Calculated properties

PET-OMat-S (machine-learned potential) gives MnAl4 in Im-3m, No. 229 an E_f of -0.12 eV atom⁻¹. In the lab, MnAl4 (P63/mmc) shows a formation enthalpy of -108.4 kJ/mol.
r²SCAN gives M'-LuTaO4 a ⟨d_NN⟩ (Lu site, 6-fold coordination) of 2.278 Å.
GGA-PBEsol gives HfRh2Cu in P4/mmm a lowest zone-centre optic mode frequency (negative when imaginary) of 127.0 cm-1.
CHGNet 0.3.0+D3(BJ) (machine-learned potential) gives In6As5N in P31m, No. 157 (-1% biaxial strain in the (10-10) plane) a V/N of 25.6 Å³/atom.
HSE06+BSE predicts that Sb2Te2O7 in C2/m, No. 12 has a binding energy E_b of the lowest-energy direct exciton of 0.626 eV and a 589 nm refractive index with excitonic contributions included of 2.300.
evGW0@r2SCAN predicts that CaTaNbO6 in Cm, No. 8 has a calculated E_gap of 6.32 eV.
DFT-LDA predicts that Cu2AgVTe4 in P-42m, No. 111 has an E_f of -0.18 eV atom⁻¹.
GGA-PBEsol predicts that AgAlO2 in P63/mmc (+1.5% biaxial strain in the (11-20) plane, other dimensions held) has a lowest zone-centre optic mode frequency (negative when imaginary) of 59.43 cm-1, an average ε_∞ of 6.042 and a mean long-wavelength refractive index of 2.458.
GGA-PBEsol predicts that ScTaO4 in I41md, No. 109 has a θ_D from elastic constants of 545.1 K.
PET-OMat-S (machine-learned potential) predicts that rock salt ZrS (remark: without LO-TO splitting) has a maximum zone-center phonon frequency (no LO-TO splitting) of 208 cm-1.
DFT-LDA predicts that SrGaH5 in P21, No. 4 has a calculated minimum direct energy gap of 2.741 eV.
GGA-PBEsol predicts that Ag8In3Sn in Imm2 has an incompressibility of 93 GPa.
GGA-PBEsol gives Mn2Fe4Al5Sn in Imm2, No. 44 a density of states within about 0.4 eV of the Fermi energy of 0.903 states/eV per atom, a degree of spin polarisation around E_F of 4.55 %, a Hill-averaged shear modulus G_H of 59.39 GPa, an E_VRH of 151.7 GPa, a maximum zone-centre vibrational frequency of the computational cell of 388.4 cm-1 and a highest spin moment of any atom of 2.137 Bohr magnetons.
HSE predicts that AlB2-type TiB2 in P6/mmm, No. 191 (+1.2% biaxial strain in the (10-10) plane) has a calculated E_gap of 0.00 eV. Measurements on unstrained TiB2 (P6/mmm) find a band gap of 0 eV (a metal, no gap).
r²SCAN predicts that Nb2Ag in I4/mmm has a crystallographic density D_x of 9.181 g/cm³, an average nearest-neighbour interatomic distance of 2.776 Å, a cell length a of 2.776 Å, a cell parameter along the c axis of 13.79 Å and a ⟨d_NN⟩ (Nb site, 12-fold coordination) of 2.941 Å.
r²SCAN predicts that WN2 in P-6m2, No. 187 has a cell length a of 2.910 Å, a cell parameter along the c axis of 3.893 Å, a crystallographic density D_x of 12.32 g/cm³, an average nearest-neighbour interatomic distance of 1.640 Å and an average distance from W to its 6 nearest neighbors of 2.087 Å. Experiment gives WN2 (phase not stated) a density of 7.7 g/cm³ (298 K).